DFT results

Compound; Space group; System; Theory; Remark; Result; experimental value
ordered Ga₁.₅Al₀.₅O₃; Cm; ε_[010] = +0.8%, uniaxial; PBE; doubtful; hole effective mass mh* harmonically averaged over directions 3.594 mₑ; -
Ga2SeS; P3m1; at 4.5 GPa; LDA; -; hole effective mass mh* harmonically averaged over directions 0.248 mₑ; -
ordered Sn₀.₂₅Si₀.₇₅O₂; C2/m; +1% isotropic strain within the (100) plane; r2SCAN; -; "hole effective mass mh* harmonically averaged over directions 1.339 mₑ; strain-induced change in total energy 2.761 meV per atom; average in-plane stress (tensile positive) 5.354 GPa"; -
Pb3ZrTi2O9; Pmm2; -; vdW-DF-C09; -; hole effective mass mh* harmonically averaged over directions 0.482 mₑ; -
In2Al2P3Sb; Amm2; Ima2 order; PBEsol; -; "hole effective mass mh* harmonically averaged over directions 0.182 mₑ; highest phonon frequency at q = 0 for the cell used in the calculation 412.7 cm^-1; relative energy E_rel (reference: Cmm2 ordering) 8.645 meV per atom"; -
VCoSi; F4̄3m; -3% biaxial strain parallel to (001), zero out-of-plane strain; WC; -; hole effective mass mh* harmonically averaged over directions 0.618 mₑ; -
Cd₅Zn₃SSe₇; R3m; -; PBEsol; -; hole effective mass mh* harmonically averaged over directions 0.223 mₑ; -
Sn₂F₃I; Cmcm; -; LDA; -; hole effective mass mh* harmonically averaged over directions 0.543 mₑ; -
ordered Hf₀.₂₅Zr₀.₇₅O₂; Amm2; +1% biaxial strain parallel to (010), zero out-of-plane strain; rSCAN; doubtful; hole effective mass mh* harmonically averaged over directions 1.542 mₑ; -
MgZr2O5; Cmcm; -; PBE; doubtful; hole effective mass mh* harmonically averaged over directions 1.368 mₑ; -
Rb₂GeSe₃; C2/m; ε_[001] = -1.6%, uniaxial; LDA; -; hole effective mass mh* harmonically averaged over directions 1.338 mₑ; -
Ca2PI; R-3m; -; PBE+D3(BJ); -; hole effective mass mh* harmonically averaged over directions 0.648 mₑ; -
CdZnSe2; P-3m1; -; rev-vdW-DF2; -; hole effective mass mh* harmonically averaged over directions 0.800 mₑ; -
GeSi2O6; C222; +3% uniaxial strain along [001], other dimensions held; PBEsol; doubtful; hole effective mass mh* harmonically averaged over directions 2.704 mₑ; -
tungsten disulfide; P6₃/mmc; -; GLLB-SC; -; hole effective mass mh* harmonically averaged over directions 0.660 mₑ; WS2 (single-layer 2H, P63/mmc): hole mass 0.45 m_e (monolayer, doped, 85 K, ARPES)
ordered Ga₀.₇₅Al₀.₂₅As; Amm2; P = 8 GPa; LDA; -; hole effective mass mh* harmonically averaged over directions 0.159 mₑ; -
rhodochrosite (manganese carbonate); -; -1.5% biaxial strain parallel to (101̄0), zero out-of-plane strain; LDA+U; doubtful; hole effective mass mh* harmonically averaged over directions 2.198 mₑ; -
SnWO₅; C2; -; PBEsol; -; hole effective mass mh* harmonically averaged over directions 3.030 mₑ; -
GeTi₂O₆; C222; -; PBE; doubtful; hole effective mass mh* harmonically averaged over directions 2.346 mₑ; -
ordered AlAs₀.₅Sb₀.₅; P3m1; uniaxial ε_[11̄00] = +2%, ε⊥ = 0; PBE+D3; -; "hole effective mass mh* harmonically averaged over directions 0.219 mₑ; strain-induced change in total energy 3.474 meV per atom; tension-positive uniaxial stress 2.046 GPa"; -
Sc₂GeHfO₆; R3̄; P = 3 GPa; rSCAN; -; hole effective mass mh* harmonically averaged over directions 1.225 mₑ; -
HfZr2SiO8; I-4; -; LDA; -; hole effective mass mh* harmonically averaged over directions 2.027 mₑ; -
Na2Zn2O3; P21/c; -; mBJ; -; hole effective mass mh* harmonically averaged over directions 1.273 mₑ; -
ZrTiN2O; Cm; -; PBE; -; hole effective mass mh* harmonically averaged over directions 0.862 mₑ; -